Calculated properties

Compound & Space group & Case & Functional & Remark & Result & experimental value \\
\hline
wolframite-type gallium orthotantalate & P2/c & -0.5% [100] uniaxial strain & TASK & - & calculated electronic band gap 4.75 eV & unstrained GaTaO4 (P2/c): band gap = 4.61 eV (powder, diffuse reflectance) \\
iron disilicide (FeSi2) & P4/mmm & (001) plane strained biaxially by -2.4% & HISS & - & min. optical phonon freq. at Γ (imag. as negative) 253.9 cm^-1 & - \\
CsAgAsCl6 & C2 & -0.5% uniaxial strain along [001] & WC & doubtful: the average over energy may be far from the value at the Fermi level itself, and can even change the other way & density of states within about 0.2 eV of the Fermi energy 0.575 states/eV per atom & - \\
CsAsH2 & Cm & - & DFT-PBEsol & - & mean atomic volume 23.3 Å3/atom & - \\
CdMg2O3 & Immm & - & MN12-SX & - & calculated electronic band gap 3.48 eV & - \\
BiNa2Cs & Pmmn & - & DFT (r2SCAN) & without LO-TO splitting & highest optical phonon frequency at Γ 183 cm^-1 & - \\
SnCuF6 & P-1 & - & PBEsol+D3(BJ) & - & maximum site-projected spin moment 0.756 μB & - \\
Cs2CoF6 & Fm-3m & - & WC & - & calculated electronic band gap 0.00 eV & - \\
ScY7O4 & C2 & - & hybrid DFT (HSE06) & - & enthalpy of formation -1.96 eV/atom & - \\
LiNa2S3 & Cm & - & DFT-PBEsol & - & enthalpy of formation -0.85 eV/atom & - \\
Cd2K3Cl7 & I4/mmm & - & r²SCAN+D3(BJ) & - & enthalpy of formation -1.85 eV/atom & - \\
yttrium orthoscandate (YScO3) & Pnma & - & DFT (r2SCAN) & without LO-TO splitting & highest optical phonon frequency at Γ 667 cm^-1 & - \\
TiNbCr4 & F-43m & - & PBEsol+SOC & - & density of states within about 0.2 eV of the Fermi energy 0.686 states/eV per atom & - \\
scandium orthoniobate (ScNbO4) & C2/m & (001) plane strained biaxially by +1.6% & DFT (LDA) & - & calculated minimum direct band gap 3.678 eV & unstrained ScNbO4 (monoclinic wolframite-type, P2/c): band gap = 4.8 eV (powder, UV-vis diffuse reflectance) \\
alpha-Ga2O3 & R-3c & - & mBEEF & - & mean atomic volume 9.8 Å3/atom & Ga2O3 (C2/m): volume = 10.44 Å³/atom (273 K, diffraction) \\
strontium aluminosilicate (SrAl2Si2O8) & P-3 & - & HSE06+BSE & - & Eb (lowest direct exciton) 1.010 eV; energy of the first bright exciton 5.814 eV; n(589 nm) with excitonic effects 1.660 & SrAl2Si2O8 (C2/c): refractive index = 1.5741 (at 589 nm, least principal value, immersion) \\